First-principles data

We ran r2SCAN+rVV10 on Hf3Mo3CN5 (P2/m, no. 10) and found that its atomic volume is 10.9 Å³/atom. Experimentally, Cs2LiYCl6 (Fm-3m) has a volume of 28.82 Å³/atom (diffraction). When CLYC (caesium lithium yttrium chloride) is calculated with WC, the atomic volume is 28.0 Å³/atom. In the lab, NbTe2 (C2/m) shows a volume of 26.20 Å³/atom (diffraction). When niobium(IV) telluride (R3m, no. 160) is calculated with PBE+D3(BJ), the atomic volume is 25.3 Å³/atom. We ran DFT-PBEsol on ZrPtNi2Si4 (Pm) (at 4 GPa) and found that its atomic volume is 13.5 Å³/atom. As measured, unstrained CuO (C2/c) has a volume of 10.13 Å³/atom (diffraction). When copper monoxide (P42/mmc, no. 131) (uniaxially strained by -1.2% along [001]) is calculated with CHGNet 0.3.0 (machine-learned potential), the atomic volume is 11.1 Å³/atom. When HfGeSi2O8 (Pm) (-1.5% biaxial strain in the (010) plane) is calculated with PET-OMAD-S (machine-learned potential), the atomic volume is 9.1 Å³/atom. When Lu2FeIn3 (P63/mmc) is calculated with DFT-PBE, the atomic volume is 23.2 Å³/atom. In experiments on HfO2 (P21/c) at ambient pressure, the volume is 11.53 Å³/atom (diffraction). When rutile hafnium(IV) oxide (P = 12 GPa) is calculated with MACE-MPA-0+D3(BJ) (machine-learned potential), the atomic volume is 12.0 Å³/atom. In experiments on Ag3AsSe3 (R3c) at ambient pressure, the volume is 23.06 Å³/atom (diffraction). When Ag3AsSe3 (R3c, no. 161) (P = 3 GPa) is calculated with DFT-PBEsol, the atomic volume is 20.6 Å³/atom. Experimentally, CdTe (F-43m) has a volume of 34.01 Å³/atom (diffraction). When zincblende cadmium(II) telluride is calculated with MS2, the atomic volume is 34.2 Å³/atom. Experimentally, Na2SnTeO6 (P21/c) has a volume of 11.35 Å³/atom (diffraction). When Na2SnTeO6 (R-3) is calculated with DFT-PBE, the atomic volume is 12.0 Å³/atom. We ran DFT-PBE on Mg3ZnO4 (P4/mmm, no. 123) and found that its atomic volume is 9.8 Å³/atom. Experimentally, FeS (P63/mmc) has a volume of 14.47 Å³/atom (diffraction). We ran DFT-PBEsol on iron monosulfide (P63/mmc, no. 194) and found that its atomic volume is 11.8 Å³/atom. When Cd8Se3Te5 (Pm) (-3.6% uniaxial strain along [010]) is calculated with DFT-PBE, the atomic volume is 33.6 Å³/atom. We ran PET-OMAD-S (machine-learned potential) on Li2PbSbBi (P4mm) and found that its atomic volume is 27.6 Å³/atom. In experiments on AuAl2 (Fm-3m), the volume is 18.00 Å³/atom (diffraction). When fluorite-type gold dialuminide is calculated with DFT-r2SCAN, the atomic volume is 18.0 Å³/atom. When Mn2SnS4 (Cmmm, no. 65) is calculated with PET-OMat-S (machine-learned potential), the atomic volume is 20.2 Å³/atom. When Co2PtNiSi4 (Pm, no. 6) is calculated with vdW-DF-C09, the atomic volume is 12.6 Å³/atom. When MgZnO2 (P3m1) (P3m1 order with 17% unlike pairs) is calculated with rigid-ion Morse (force field), the atomic volume is 11.8 Å³/atom. We ran MACE-MPA-0 (machine-learned potential) on Mg2STe (P4/mmm, no. 123) (P = 2 GPa) and found that its atomic volume is 21.7 Å³/atom. As measured, unstrained CaMoO3 (Pnma) has a volume of 11.84 Å³/atom (diffraction). We ran PET-OMat-S (machine-learned potential) on CaMoO3 (Cmcm, no. 63) (-3% biaxial strain parallel to (001)) (remark: doubtful: it relaxed to a cell whose proportions differ from the given one's by over 8%) and found that its atomic volume is 11.7 Å³/atom. We ran PET-OMAD-S (machine-learned potential) on YReOs2Si2 (Cmmm, no. 65) (P = 4.5 GPa) and found that its atomic volume is 15.7 Å³/atom. When Fe3Co (R-3m, no. 166) (uniaxially strained by +1% along [11-20]) is calculated with PET-OMat-S (machine-learned potential), the atomic volume is 10.7 Å³/atom. We ran PBE+D3(BJ) on Hf2S2TeSe (P3m1, no. 156) and found that its atomic volume is 24.0 Å³/atom. We ran DFT (LDA) on MgZn (Pm-3m, no. 221) (P = 2.5 GPa) and found that its atomic volume is 15.7 Å³/atom. When InGaN2 (P-4m2, no. 115) (uniaxially strained by -1% along [100]) is calculated with GFN1-xTB (tight binding), the atomic volume is 14.8 Å³/atom. When unstrained SiO2 (P3121) is measured, the volume is 12.58 Å³/atom (diffraction). When α-quartz silicon(IV) oxide (uniaxially strained by -2% along [0001]) is calculated with Vashishta (force field), the atomic volume is 12.5 Å³/atom. We ran PET-OMAD-S (machine-learned potential) on Sb4SeTe5 (C2/m, no. 12) (uniaxially strained by -0.5% along [100]) and found that its atomic volume is 30.5 Å³/atom. We ran DFT-PBEsol on half-Heusler HfNiSi (-1.5% biaxial strain parallel to (001)) and found that its atomic volume is 15.5 Å³/atom. We ran PET-MAD-S 1.6 (machine-learned potential) on In4NAs3 (Pmm2, no. 25) and found that its atomic volume is 24.5 Å³/atom. We ran PBE+U on Ba4CoRe2O12 (R-3m, no. 166) and found that its atomic volume is 14.2 Å³/atom. We ran MACE-MPA-0 (machine-learned potential) on Rb4IrAuC4 (P-3m1, no. 164) and found that its atomic volume is 27.0 Å³/atom.